Simulation summary

Compound  Symmetry  Case  Functional  Remark  Result  measured
Rb2TeSe4  C2/m  -  DFT (r2SCAN)  -  lattice parameter along the a axis 11.15 Å; b-axis lattice constant 8.675 Å; unit cell dimension c 5.327 Å; conventional unit-cell parameter β 115.4 degrees  -
Zr2S3Te  -  ultrathin sheet  DFT (PBEsol)  -  lattice parameter along the a axis 3.670 Å; b-axis lattice constant 6.395 Å; avg. NN distance rNN 2.591 Å; thickness t measured between outermost atomic centres 3.352 Å; mean Te–neighbor distance (3 nearest neighbors) 2.906 Å  -
Fe2Co3Al  P4/mmm  -  DFT (PBE)  -  lattice parameter along the a axis 2.854 Å; unit cell dimension c 8.531 Å; ρ 7.538 g/cm³; avg. NN distance rNN 2.453 Å; mean Al–neighbor distance (8 nearest neighbors) 2.502 Å  -
Al3PAs2  Imm2  Cd_Al (next to 2 As and 2 P), on 1 of 15 sublattice sites  DFT (r2SCAN)  -  lattice parameter along the a axis 3.988 Å; b-axis lattice constant 11.91 Å; unit cell dimension c 5.642 Å; mean distance between the dopant and its 4 nearest neighbours 2.583 Å; relative change in volume per atom 1.357 %  -
NiCuAl  Cm  -  DFT (PBE)  -  lattice parameter along the a axis 10.72 Å; b-axis lattice constant 2.731 Å; unit cell dimension c 5.203 Å; ρ 6.684 g/cm³; avg. NN distance rNN 2.483 Å; conventional unit-cell parameter β 103.3 degrees  -
Li4Pt3Pd3B2  P21  -  DFT (PBEsol)  -  lattice parameter along the a axis 6.655 Å; b-axis lattice constant 6.892 Å; unit cell dimension c 6.679 Å  -
In3PAsSb  P3m1  -  DFT (PBEsol)  -  lattice parameter along the a axis 4.357 Å; unit cell dimension c 10.71 Å  -
WSn3O8  Pmmm  Ga substituting for Sn (site 1 of 3), 11.1% Ga  DFT (PBEsol)  doubtful: the cells may differ in a second way, such as a distortion that only some of them made, so their differences needn't come from the stated change  lattice parameter along the a axis 3.125 Å  -
L10 CoPt  -  -  DFT (PBEsol)  -  lattice parameter along the a axis 2.656 Å; unit cell dimension c 3.662 Å; ρ 16.33 g/cm³; avg. NN distance rNN 2.623 Å; shortest interatomic distance d_min 2.623 Å  a = 2.691, c = 3.684 Å (diffraction); CoPt (phase not stated): density = 15.7 g/cm³ (X-ray density)
As2Se3  P2_1/c  -  PBE+D3(BJ)  -  lattice parameter along the a axis 4.060 Å; b-axis lattice constant 9.679 Å; unit cell dimension c 12.81 Å; ρ 5.365 g/cm³; avg. NN distance rNN 2.440 Å; conventional unit-cell parameter β 108.0 degrees  a = 4.284 Å (X-ray diffraction, on the paper's own axes), density = 4.85 g/cm³ (monoclinic, single crystal, 293 K)
MnAl2O4 spinel  Fd-3m  -  DFT (r2SCAN)  -  lattice parameter along the a axis 8.189 Å  a = 8.258 Å (galaxite, spinel, 298 K, X-ray diffraction)
FeCo3  -  (001) slab, approximately 8 Å thick, {111} in cubic notation  DFT (PBEsol)  -  lattice parameter along the a axis 2.473 Å; b-axis lattice constant 4.251 Å; avg. NN distance rNN 2.428 Å; thickness t measured between outermost atomic centres 6.055 Å  -